Calculated properties

triclinic As3BiCdGe2Mg (#1); LDA; V/N: 26.0 Å³/atom
orthorhombic SiSn (#38); GFN1-xTB (tight binding); V/N: 26.0 Å³/atom
tetragonal AsNb (#109), (100) in-plane biaxial strain of +1.2%; HSE06; V/N: 17.5 Å³/atom; vs expt.: unstrained AsNb (I41md): volume 17.39 Å³/atom (diffraction)
orthorhombic CaCl4Na2 (#65); PET-OMat-S (machine-learned potential); V/N: 27.3 Å³/atom
rocksalt TeZn; HSE06; V/N: 23.6 Å³/atom; vs expt.: TeZn (F-43m): volume 28.22 Å³/atom (diffraction)
Mg2Zn3STe4 (R3m); vdW-DF-cx; V/N: 29.4 Å³/atom
rhombohedral C3Lu2N6 (#155); r2SCAN; V/N: 15.2 Å³/atom; vs expt.: volume 15.16 Å³/atom (293 K, diffraction)
AlNbO4 (P2/c), -2% biaxial strain in the (100) plane; LDA; V/N: 9.7 Å³/atom
tetragonal Al2In3P5 (#119); PET-OMAD-S (machine-learned potential); V/N: 23.3 Å³/atom
orthorhombic CdHfO4Zn (#38); PBEsol; V/N: 12.7 Å³/atom
tetragonal AuBa2CoN (#123), under 1.5 GPa; SOGGA; V/N: 21.7 Å³/atom
rhombohedral Ba2Mg3Si (#166); r2SCAN; V/N: 29.6 Å³/atom
orthorhombic BaS2 (#71), (010) in-plane biaxial strain of +1.2%; r2SCAN; V/N: 31.1 Å³/atom; vs expt.: unstrained BaS2 (C2/c): volume 29.04 Å³/atom (diffraction)
tetragonal CTa4 (#141); PET-OMAD-S (machine-learned potential); V/N: 15.3 Å³/atom
orthorhombic Be2N3P (#36); LDA; V/N: 7.7 Å³/atom
Fr4BiAsSb4 (Fmm2); r2SCAN; V/N: 51.3 Å³/atom
K2HfTeO6 (Fm-3m), +1.2% uniaxial strain along [001]; r2SCAN+D3(BJ); V/N: 12.8 Å³/atom
rhombohedral BiGaO3 (#161); PET-OMAD-S (machine-learned potential); V/N: 12.0 Å³/atom
NaScCu2Cl6 (R-3); HSE06; V/N: 23.7 Å³/atom
Heusler Pd2ScSn (#225); PBEsol; V/N: 17.1 Å³/atom; vs expt.: volume 17.19 Å³/atom (diffraction)
Sr2Cd4AlInSi2 (C2); OFR2; V/N: 23.3 Å³/atom
orthorhombic Hg3MgS2Se2 (#35); PET-OMAD-S (machine-learned potential); V/N: 26.3 Å³/atom
tetragonal HfIn2Zn (#123); PBEsol; V/N: 19.3 Å³/atom
InAl2NAs2 (Imm2), -0.75% biaxial strain in the (100) plane; SOGGA; V/N: 19.3 Å³/atom
orthorhombic Ag4BaSr (#71); r2SCAN+rVV10; V/N: 27.5 Å³/atom
triclinic C4Hf3NbTa4 (#1); PBEsol; V/N: 14.4 Å³/atom
triclinic Cd4Hg2S4SeTe (#1); HSE06; V/N: 27.7 Å³/atom
monoclinic KRbS5 (#8); r2SCAN; V/N: 31.1 Å³/atom
orthorhombic Hg3Se2Te2Zn (#38); r2SCAN; V/N: 30.6 Å³/atom
tetragonal Al3Co2Ir (#123); LDA; V/N: 11.7 Å³/atom
La4Zn4AsP3 (Imm2); HSE06; V/N: 21.3 Å³/atom
tau-MnAl (P4/mmm); PBEsol; V/N: 12.7 Å³/atom